Simulation summary

## PbAsO3 (Fm-3m)
PBE results
calculated E_gap: 0.55 eV

## LaC6 (P63/mmc), on the lattice of YbC6
PBEsol results
calculated E_gap: 0.00 eV

## Zn₂HgSeTe₂ (I-4m2)
PBEsol results
calculated E_gap: 0.16 eV

## LiAgCl2 (R-3m), -3% uniaxial strain along [0001], other dimensions held
PBE0@PBE results
calculated E_gap: 4.90 eV

## AlCNi₃ (Pm-3m), ε = +4.5% along [110], all other strain components zero
PBEsol results
calculated E_gap: 0.00 eV

## Nb₅MoN₆ (Amm2), uniaxially strained by -1% along [010]
PBE results
calculated E_gap: 0.00 eV

## GaP (P-6m2)
HSE06@PBE results
calculated E_gap: 1.33 eV
measured: GaP (F-43m): band gap 2.24 eV (p-type)

## K₆ZnSe₄ (P6₃mc), under biaxial strain of -0.75% in the (0001) plane
PBE results
calculated E_gap: 1.74 eV

## InScNP (P3m1)
GW (G₀W₀@PBE) results
calculated E_gap: 1.69 eV

## CaMgOS (P2₁/m), Pm-type order, 50% pairs of dissimilar atoms
PBEsol results
calculated E_gap: 2.18 eV

## ordered CuGa₀.₅Al₀.₅O₂ (C2/m)
PBE results
calculated E_gap: 1.26 eV
measured: CuGa0.5Al0.5O2 (alloy, R-3m): band gap 2.84 eV (optical absorption)

## ordered ZrS₁.₅Se₀.₅, ultrathin sheet, lattice fixed to that of Sn₂S₃Se
PBEsol results
calculated E_gap: 0.76 eV

## NbCr₂CN₂ (P3m1), lattice fixed to that of NbW₂CN₂
PBE results
remark: doubtful
calculated E_gap: 0.00 eV

## Tl₃SbO₃ (R3m)
HSE06 results
calculated E_gap: 1.69 eV

## Ga₃PAs₂ (Cc), (010) in-plane biaxial strain of +2.25%, no out-of-plane cell relaxation
r2SCAN results
calculated E_gap: 0.93 eV

## LaLuAl₂O₆ (I-42m), under 1.5 GPa
PBEsol results
calculated E_gap: 3.66 eV

## Zr2MoRu3Si3 (Amm2), +1% uniaxial strain along [100]
PBEsol results
calculated E_gap: 0.00 eV

## MoReS₄, ultrathin sheet, +3% in-plane biaxial strain
MS2 results
calculated E_gap: 0.00 eV

## Al₂GaAs₃ (P3m1)
PBEsol results
calculated E_gap: 1.06 eV

## ZrMn (Cmmm), lattice fixed to that of NbMn
rSCAN results
calculated E_gap: 0.00 eV

## ordered GaSb₀.₇₅P₀.₂₅ (P-43m), lattice fixed to that of In₄Sb₃P
revTPSS results
calculated E_gap: 0.00 eV

## GeSi₂O₆ (C222)
HSE06@PBE results
calculated E_gap: 6.66 eV

## Ti₄NbN₅ (R-3m)
SCAN results
calculated E_gap: 0.00 eV

## WCrO₆, ultrathin sheet, lattice fixed to that of WMoO₆
PBEsol results
remark: doubtful
calculated E_gap: 0.75 eV

## AuHgPbSb₂ (Cm)
PBEsol results
calculated E_gap: 0.00 eV

## gray selenium (Se), (0001) in-plane biaxial strain of +1%, no out-of-plane cell relaxation
r2SCAN+rVV10 results
calculated E_gap: 1.09 eV
measured: unstrained Se (hexagonal selenium, P3121): band gap 1.8 eV (quoted experimental value)

## ordered SnS₀.₅Se₀.₅, ultrathin sheet, lattice fixed to that of Ge₂SSe
PBE results
calculated E_gap: 0.86 eV

## ordered Sn₀.₂₅Si₀.₇₅O₂ (Immm), under biaxial strain of -3% in the (010) plane
PBEsol results
calculated E_gap: 4.22 eV

## MgYAuPb (F-43m), under biaxial strain of -1% in the (001) plane
MS2 results
calculated E_gap: 0.00 eV

## Fe₂BSb (P2₁), under biaxial strain of +2.25% in the (001) plane
PBE results
calculated E_gap: 0.00 eV

## In3AlO6 (Cm)
r2SCAN results
calculated E_gap: 1.46 eV

## ordered In₀.₅Al₁.₅O₃ (R3)
r2SCAN results
calculated E_gap: 4.47 eV